Calculated properties

Q: What does HSE give for Al$_{5}$P$_{3}$AsSb in R3m?
A: The calculated smallest direct gap is 1.464 eV and the hole mass (harmonic mean over directions) is 0.288 m_e.

Task: estimate the r²SCAN result for NaRb$_{2}$TlF$_{6}$ (sodium rubidium thallium fluoride) in R$\bar{3}$.
Answer: calculated smallest direct gap 4.406 eV

Q: What does DD-r2SCANH give for ordered AlP$_{0.4}$As$_{0.6}$ in I$\bar{4}$m2 (at 3 gigapascals)?
A: The calculated smallest direct gap is 2.463 eV.

Q: What does GGA-PBEsol give for tetragonal SrC2 in I4/mmm (-1.5% biaxial strain in the (001) plane)?
A: The calculated smallest direct gap is 2.146 eV.

Q: What does DD-r2SCANH give for spinel magnesium orthogermanate (ε$_{biax}$ = -2% in the (001) plane)?
A: The calculated smallest direct gap is 7.277 eV.
Experimentally, Mg2GeO4 (spinel, Fd-3m) has an optical gap of 5.1 eV (film, spectroscopic ellipsometry).

Task: estimate the HSE result for B$_{3}$As$_{2}$Sb in Imm2 (ε$_{biax}$ = +1.2% in the (010) plane).
Answer: calculated smallest direct gap 2.061 eV

Q: What does optB88-vdW give for indium gallium zinc oxide in R3m (ε_[11$\bar{2}$0] = -3%, uniaxial)?
A: The calculated smallest direct gap is 1.018 eV.
Experiment gives unstrained InGaZnO4 (R-3m) a band gap of 3.27 eV (powder, optical gap).

Task: estimate the GGA-PBEsol result for BSi$_{2}$P in I$\bar{4}$2d (at 4 gigapascals).
Answer: calculated smallest direct gap 0.164 eV

Task: estimate the QSGW result for ScSbO4 in Cmmm.
Answer: calculated smallest direct gap 4.829 eV

Q: What does HSE06+D3(BJ) give for Y$_{2}$SeO$_{5}$ in Aem2?
A: The calculated smallest direct gap is 4.790 eV and the hole mass (harmonic mean over directions) is 1.849 m_e.

Q: What does DD-RSH-CAM give for Cu$_{2}$ZnI$_{4}$ (copper zinc iodide) in I$\bar{4}$2m?
A: The calculated smallest direct gap is 4.171 eV.
When Cu2ZnI4 (I-42m) is measured, the band gap is 3.1 eV (film, optical absorption).

Task: estimate the HSE result for Sr$_{2}$SiF$_{8}$ in C2/m (ε_[001] = +1%, uniaxial).
Answer: calculated smallest direct gap 8.870 eV, energy relative to the unstrained cell 0.482 meV/atom and uniaxial stress, positive in tension 1.058 GPa

Q: What does HSE03 give for AuBSe$_{2}$ in I$\bar{4}$2d?
A: The calculated smallest direct gap is 1.379 eV.

Task: estimate the HSE result for Ca$_{2}$HgO$_{2}$Cl$_{2}$ in C2/m.
Answer: calculated smallest direct gap 5.113 eV

Q: What does evGW0@PBEsol give for PbZn$_{3}$S$_{4}$ (lead zinc sulfide) in P$\bar{4}$3m?
A: The calculated smallest direct gap is 2.698 eV.

Q: What does HSE give for NaCaLuH$_{6}$ (sodium calcium lutetium hydride) in P$\bar{6}$ (ε$_{biax}$ = -1% in the (0001) plane)?
A: The calculated smallest direct gap is 4.802 eV.

Q: What does HSE give for La2Sc3In2N7 in R3m?
A: The calculated smallest direct gap is 1.789 eV.

Task: estimate the r2SCANh result for HfZr$_{2}$PbO$_{8}$ (hafnium zirconium lead oxide) in I$\bar{4}$2m (at 2.5 gigapascals).
Answer: calculated smallest direct gap 3.506 eV

Task: estimate the HSE06+D3 result for SnH4 in C2/c (at 2 GPa).
Answer: calculated smallest direct gap 5.783 eV

Task: estimate the r2SCAN+rVV10 result for Ag$_{2}$ZrCl$_{6}$ (silver zirconium chloride) in R$\bar{3}$.
Answer: calculated smallest direct gap 3.040 eV

Task: estimate the HSE result for ordered BeS$_{0.2}$Te$_{0.8}$ in Imm2.
Answer: calculated smallest direct gap 2.362 eV

Q: What does r2SCAN+D4 give for In$_{2}$Al$_{5}$P$_{3}$As$_{4}$ in R3m (uniaxial strain ∥ [0001]: -4.5%, transverse dimensions constant)?
A: The calculated smallest direct gap is 1.955 eV.

Task: estimate the TPSSh result for SnO2 in C2/m.
Answer: calculated smallest direct gap 2.837 eV
Experiment gives SnO2 (rutile, P42/mnm) a band gap of 3.7 eV.

Q: What does HSE12 give for CdBr$_{3}$ (cadmium bromide) in C2?
A: The calculated smallest direct gap is 4.053 eV.

Task: estimate the r²SCAN result for silver orthothiophosphate in P$\bar{4}$3m.
Answer: calculated smallest direct gap 1.143 eV
Experimentally, Ag3PS4 (Pmn21) has a band gap of 2.43 eV (powder, diffuse reflectance).

Task: estimate the HSE result for Sr$_{2}$CdAsSb in Cmc2$_{1}$ (ε$_{biax}$ = +1% in the (010) plane).
Answer: calculated smallest direct gap 0.937 eV, energy relative to the unstrained cell 1.579 meV/atom and mean in-plane stress, positive in tension 0.791 GPa

Q: What does DD-RSH-CAM give for Sr$_{3}$MoO$_{6}$ (strontium molybdenum oxide) in C2/m?
A: The calculated smallest direct gap is 4.944 eV.

Task: estimate the M08-SO result for AuGaTe2 in P1 (-1% biaxial strain in the (001) plane).
Answer: calculated smallest direct gap 3.041 eV

Q: What does r²SCAN give for YAlSbAsO8 in I-4m2?
A: The calculated smallest direct gap is 2.371 eV.

Q: What does HSE give for B2NP in R3m (+1.5% biaxial strain in the (0001) plane)?
A: The calculated smallest direct gap is 2.266 eV, the energy relative to the unstrained cell is 6.604 meV/atom and the mean in-plane stress, positive in tension is 7.928 GPa.

Q: What does HSE give for AgInTe$_{2}$O$_{8}$ in C2/m (+3% (001) biaxial strain, out-of-plane dimension fixed)?
A: The calculated smallest direct gap is 2.130 eV, the energy relative to the unstrained cell is 9.951 meV/atom and the mean in-plane stress, positive in tension is 2.910 GPa.

Task: estimate the GGA-PBEsol result for dipotassium ditelluride in Pbam.
Answer: calculated smallest direct gap 0.832 eV